Computed values

TM predicts that Ca2YTe3 (space group P-3m1) has a volume per atom of 30.3 Å³/atom.
DFT (PBEsol) predicts that In5GaAs2Sb4 (space group Cm) has a volume per atom of 31.4 Å³/atom.
DFT (PBEsol) predicts that Au$_{2}$SnBi (space group No. 156) has a volume per atom of 23.9 Å³/atom.
CHGNet 0.3.0 (machine-learned potential) gives Sr3MoO6 (space group C2/m) (at 10 GPa) a volume per atom of 14.1 Å³/atom.
HSE06 hybrid DFT gives cesium sodium scandium chloride double perovskite a volume per atom of 29.8 Å³/atom.
AM05 predicts that NaAlW2O8 (space group P-3m1) has a volume per atom of 14.5 Å³/atom.
r2SCAN meta-GGA predicts that RbLiGeF$_{6}$ (space group No. 149) (+2% equibiaxial strain in (11$\bar{2}$0)) has a volume per atom of 15.6 Å³/atom.
DFT (PBEsol) predicts that blue gold (AuIn$_{2}$) (uniaxial [111] strain of -1.5%) has a volume per atom of 23.2 Å³/atom. In experiments on unstrained AuIn2 (Fm-3m), the volume is 22.91 Å³/atom (diffraction).
HSE06 hybrid DFT predicts that CoAl$_{2}$ (space group No. 225) has a volume per atom of 14.5 Å³/atom.
HSE06 hybrid DFT predicts that CaMoO$_{4}$ (calcium molybdate) (space group No. 88) (external pressure of 16 GPa) has a volume per atom of 11.4 Å³/atom. In the lab, CaMoO4 (I41/a) at ambient pressure shows a volume of 12.99 Å³/atom (298 K, diffraction).
r2SCAN+D3(BJ)-ATM gives SrCd$_{6}$ZnAg$_{3}$ (space group No. 38) a volume per atom of 21.7 Å³/atom.
EAM (force field) predicts that ZrPt$_{2}$Cu (space group No. 139) (remark: doubtful: it relaxed to a cell whose proportions differ from the given one's by over 8%) has a volume per atom of 15.8 Å³/atom.
rVV10 predicts that LiC2N3 (space group Cmcm) has a volume per atom of 11.2 Å³/atom.
DFT (PBEsol) gives Ta$_{6}$W$_{5}$Co (space group No. 71) a volume per atom of 16.1 Å³/atom.
PET-MAD-S 1.6 (machine-learned potential) predicts that hexagonal Ti$_{3}$Sn (uniaxial [0001] strain of -0.75%) has a volume per atom of 17.9 Å³/atom.
r2SCAN meta-GGA gives Pt$_{2}$Si$_{3}$ (space group No. 194) a volume per atom of 15.9 Å³/atom.
DFT (PBEsol) gives PdAu4 (space group Immm) a volume per atom of 16.5 Å³/atom.
HSE06 hybrid DFT gives LaAu2ScO4 (space group C2/m) a volume per atom of 16.5 Å³/atom.
DFT (PBEsol) predicts that Al$_{4}$NSb$_{3}$ (space group No. 8) has a volume per atom of 25.0 Å³/atom.
vdW-DF2 predicts that ZnTe (zinc telluride) (space group No. 181) has a volume per atom of 29.8 Å³/atom. In the lab, ZnTe (F-43m) shows a volume of 28.22 Å³/atom (diffraction).
PET-OMat-S (machine-learned potential) gives PbSi$_{5}$Ge$_{6}$ (space group No. 156) a volume per atom of 23.5 Å³/atom.
r2SCAN meta-GGA gives Pt3Ni4 (space group Immm) (no spin) a volume per atom of 12.6 Å³/atom.
PET-OMAD-S (machine-learned potential) predicts that SrPbTe$_{2}$ (space group No. 123) has a volume per atom of 34.9 Å³/atom.
HSE06 hybrid DFT predicts that LiLaS$_{2}$ (space group No. 166) has a volume per atom of 23.0 Å³/atom.